Computed values

Calculations on the (11-20) surface of Ge3SSeTe (P3m1) (9.9 Å film) with DFT-r2SCAN (remark: doubtful: the cells may differ in a second way, such as a distortion that only some of them made, so their differences needn't come from the stated change) yield a computed direct band gap of 0.639 eV.
With PBEsol+D3(BJ), we obtain for a (100) slab of ZnSiO3 (zinc metasilicate) (C2/m) (film 17.6 angstroms in thickness) a computed direct band gap of 1.484 eV.
Calculations on a 2D form of BiSbSe2Te (R3m) (1-layer slab) with HSE06@PBE yield a computed direct band gap of 1.578 eV. Experimentally, bulk BiSbSe2Te (tetradymite solid solution, R-3m) has a band gap of 0.3 eV (77 K, scanning tunneling spectroscopy).
Calculations on a (11-20) slab of MgPbSSe (R3m) (film 8.1 angstroms in thickness) with PBE0@PBE yield a computed direct band gap of 3.425 eV.
With WC, we obtain for the (110) surface of tetragonal BaO2 (I4/mmm) (16.0 Å film) a computed direct band gap of 2.150 eV.
With DFT-HSE06, we obtain for a 2D form of 3R-tungsten(IV) sulfide (1-layer slab) a computed direct band gap of 2.416 eV. Experiment gives bulk WS2 (3R, R3m) a smallest direct gap of 2.06 eV (77 K, A exciton transition energy, exciton binding not added).
With WC, we obtain for chalcopyrite CdGeP2 (I-42d) a computed direct band gap of 0.695 eV. Experimentally, it has a band gap of 1.8 eV.
With PBE+D3(BJ), we obtain for BiSbTe3 (P21/m) (remark: doubtful: the gap is so narrow that the bands may be crossed or inverted) a computed direct band gap of 0.070 eV.
With HSE06@PBE, we obtain for a (100) slab of wurtzite-derived magnesium germanium nitride (film 8.3 angstroms in thickness) a computed direct band gap of 2.490 eV. In experiments on MgGeN2 (Pna21), the band gap is 4.28 eV (film, optical transmittance).
With DFT (LDA), we obtain for a (110) slab of cubic tripotassium antimonide (Fm-3m) (film 17.4 angstroms in thickness) (remark: doubtful: the cells may differ in a second way, such as a distortion that only some of them made, so their differences needn't come from the stated change) a computed direct band gap of 0.515 eV. Experimentally, K3Sb (cubic, Fm-3m) has a band gap of 1.4 eV (p-type).
Calculations on a sheet of Hg2SiO4 (Fddd) (2 layers) with HSE06@PBE yield a computed direct band gap of 4.558 eV.
Calculations on a 2D form of HfSnS4 (C2/m) (2-layer stack) with DFT (LDA) yield a computed direct band gap of 0.737 eV.